Calculated properties

| formula | space group | case | lab value | theory | remark | result |
|---|---|---|---|---|---|---|
| TiSSe | P3m1 | 2D slab, 2 monolayers | - | DFT (LDA) | - | density of states N(E) averaged over approximately EF ± 0.2 eV 0.258 states/eV per atom |
| PtHfS2Te2 | Pm | 2D slab, 1-layer-thick film | - | rev-vdW-DF2 | - | density of states N(E) averaged over approximately EF ± 0.2 eV 0.313 states/eV per atom |
| Co2AsSb | Cm | (010) surface, 16.4 Å film | - | DFT (LDA) | - | density of states N(E) averaged over approximately EF ± 0.2 eV 0.756 states/eV per atom |
| CaMg | Cmmm | (100) surface, 7.8 Å film | - | DFT (PBE) | - | density of states N(E) averaged over approximately EF ± 0.2 eV 0.958 states/eV per atom |
| epsilon-TaN | P-62m | (10-10) surface plane, film thickness 12.0 Å | - | DFT (PBE) | - | density of states N(E) averaged over approximately EF ± 0.2 eV 0.337 states/eV per atom |
| marcasite FeTe2 | - | (001) surface plane, film thickness 9.6 Å | - | DFT (PBEsol) | - | density of states N(E) averaged over approximately EF ± 0.2 eV 0.607 states/eV per atom; spin polarisation in the vicinity of the Fermi level -70.71 %; largest atomic spin magnetic moment 1.931 Bohr magnetons |
| TaSnSe4 | P2/m | sheet, 3 layers | - | PBE+D3(BJ) | - | density of states N(E) averaged over approximately EF ± 0.2 eV 0.404 states/eV per atom |
| C54 TiGe2 | Fddd | (100) surface, 3.7 Å film | - | rev-vdW-DF2 | - | density of states N(E) averaged over approximately EF ± 0.2 eV 0.689 states/eV per atom |
| chromium niobium carbide CrNbC2 | P-6m2 | (11-20) surface plane, film thickness 8.7 Å | - | DFT (r2SCAN) | doubtful | density of states N(E) averaged over approximately EF ± 0.2 eV 0.621 states/eV per atom |
| FePt | - | (110) film, about 8 Å thick, with Mn for the outermost Fe | - | vdW-DF-cx | - | density of states N(E) averaged over approximately EF ± 0.2 eV 0.847 states/eV per atom; spin polarisation in the vicinity of the Fermi level -28.69 %; largest atomic spin magnetic moment 4.122 Bohr magnetons |
| Cu-Al compound Cu2Al3 | - | slab cut parallel to the (0001) plane, approximately 10 Å thick, with Co on the outermost Al sites | - | DFT (PBEsol) | - | density of states N(E) averaged over approximately EF ± 0.2 eV 0.866 states/eV per atom; spin polarisation in the vicinity of the Fermi level -53.22 %; largest atomic spin magnetic moment 1.336 Bohr magnetons |
| zinc-blende BiGa | F-43m | (110) surface plane, film thickness 6.7 Å | - | DFT (PBEsol) | - | density of states N(E) averaged over approximately EF ± 0.2 eV 0.168 states/eV per atom |
| MoO2 | - | (100) film, about 9 Å thick | - | DFT (LDA) | doubtful | density of states N(E) averaged over approximately EF ± 0.2 eV 0.679 states/eV per atom; largest atomic spin magnetic moment 0.827 Bohr magnetons |
| Ta2GeTe | Imm2 | (010) surface plane, film thickness 5.4 Å | - | DFT (PBE) | - | density of states N(E) averaged over approximately EF ± 0.2 eV 0.713 states/eV per atom |
| 1T-TaS2 | P-3m1 | - | - | DFT (r2SCAN) | - | density of states N(E) averaged over approximately EF ± 0.2 eV 0.454 states/eV per atom; ⟨vF⟩ 5.724 10⁵ m/s |
| ruthenium oxide RuO2 | P42/mnm | - | - | DFT (PBE) | - | density of states N(E) averaged over approximately EF ± 0.2 eV 0.584 states/eV per atom |
| MoAs2 | C2/m | (100) surface, 11.8 Å film | - | DFT (PBEsol) | - | density of states N(E) averaged over approximately EF ± 0.2 eV 0.586 states/eV per atom |
| Fe3NiB2 | Fmm2 | (110) surface, 7.2 Å film | - | DFT (LDA) | - | density of states N(E) averaged over approximately EF ± 0.2 eV 0.753 states/eV per atom; spin polarisation in the vicinity of the Fermi level -32.03 %; largest atomic spin magnetic moment 2.655 Bohr magnetons |
| iron nickel boride FeNiB2 | Amm2 | (010) surface plane, film thickness 8.6 Å | - | DFT (PBEsol) | - | density of states N(E) averaged over approximately EF ± 0.2 eV 0.571 states/eV per atom; spin polarisation in the vicinity of the Fermi level -24.14 %; largest atomic spin magnetic moment 1.677 Bohr magnetons |
| vanadium niobium oxide VNbO4 | I41md | (110) surface plane, film thickness 7.0 Å | - | DFT (PBEsol) | - | density of states N(E) averaged over approximately EF ± 0.2 eV 0.504 states/eV per atom; spin polarisation in the vicinity of the Fermi level 85.56 %; largest atomic spin magnetic moment 1.008 Bohr magnetons |
| Cs-Rb compound Cs2Rb | Fmmm | (010) surface plane, film thickness 7.5 Å | - | DFT (PBE) | doubtful | density of states N(E) averaged over approximately EF ± 0.2 eV 1.030 states/eV per atom |
| Cu3Au-type MnNi3 | - | - | ordered moment 3.2 μB (for Mn, ordered alloy) | DFT (PBEsol) | - | density of states N(E) averaged over approximately EF ± 0.2 eV 1.063 states/eV per atom; spin polarisation in the vicinity of the Fermi level 8.39 %; largest atomic spin magnetic moment 2.992 Bohr magnetons |
| Ti4CN | Cmmm | (100) surface, 10.6 Å film | - | DFT (PBE) | - | density of states N(E) averaged over approximately EF ± 0.2 eV 0.893 states/eV per atom |
| VAu4 | I4/m | - | ordered moment 1 μB (for V, pulsed-field magnetization) | DFT (PBE) | - | density of states N(E) averaged over approximately EF ± 0.2 eV 0.893 states/eV per atom; spin polarisation in the vicinity of the Fermi level 65.78 %; largest atomic spin magnetic moment 1.878 Bohr magnetons |